ScTiPt4Al2 [P4/mmm] was studied in r2SCAN, where its ΔH_f equals -1.11 eV per atom.
Within r2SCAN, AlFeMnW [F-43m] (+1% biaxial strain parallel to (001)) is found to have a V/N of 12.5 Å^3/atom.
Pt [Fm-3m] (+1% uniaxial strain along [001]) was studied in r2SCAN, where its ab-plane electron-phonon resistivity at room temperature equals 10.25 uOhm cm, its e-ph resistivity at room temperature (I ∥ c) equals 10.10 uOhm cm, its e-ph coupling constant equals 0.686 and its electronic mean free path ℓ at room temperature equals 5.058 nm. In the lab, unstrained Pt (Fm-3m) shows a resistivity of 10.6 μΩ cm (wire) and an electron–phonon coupling constant of 0.6 (empirical, from tunnelling, Tc and specific heat). In the lab, unstrained Pt (face-centered cubic, Fm-3m) shows a resistivity of 10.6 μΩ cm.
CaBaSbF [P4/nmm] (using the BaCaAsF cell parameters) was studied in PBEsol, where its frequency of the lowest Γ-point optical mode (negative values denote imaginary frequencies) equals 67.51 cm-1.
Within r2SCAN, AgSbF6 [R-3] (remark: doubtful: it relaxed to a cell whose proportions differ from the given one's by over 8%; without LO-TO splitting) is found to have a highest optical phonon frequency at Γ of 631 cm-1.
Within HSE06, PbFe3Ge2 [P-6m2] (using the Fe3Sn2Pb cell parameters) (remark: without LO-TO splitting) is found to have a highest optical phonon frequency at Γ of 210 cm-1.
Within vdW-DF2, Hf3Se2 [I4/mmm] is found to have a mean density of states in a window of roughly ±0.2 eV centred on E_F of 0.342 states/eV per atom, a G_VRH of 29.59 GPa, an E_VRH of 73.40 GPa, a second-order elastic constant C11 of 147.2 GPa, a second-order elastic constant C12 of 73.22 GPa and a second-order elastic constant C13 of 16.36 GPa.
Within r2SCAN, LuB [P21/m] is found to have a V/N of 16.5 Å^3/atom.
Within r2SCAN, cubic zinc selenide (+2.25% strain applied along the [110] axis) is found to have a frequency of the lowest Γ-point optical mode (negative values denote imaginary frequencies) of 198.4 cm-1, a mean high-frequency relative permittivity of 6.429 and an isotropically averaged refractive index n(λ → ∞) of 2.535. In experiments on unstrained ZnSe (F-43m), the electronic permittivity is 5.9 and the refractive index is 2.4 (infrared).
Ag2Cu3Ge [R-3m] was studied in HSE06, where its mean density of states in a window of roughly ±0.2 eV centred on E_F equals 0.272 states/eV per atom.
Within LDA, Zn3PbSe2Te2 [R3m] (remark: doubtful) is found to have an electron effective mass of 0.49 m0.
ordered MgS0.2Te0.8 [R3m] was studied in MS-B86bl (remark: doubtful: it includes the strain energy of another functional's geometry), where its ΔH_f equals -0.99 eV per atom.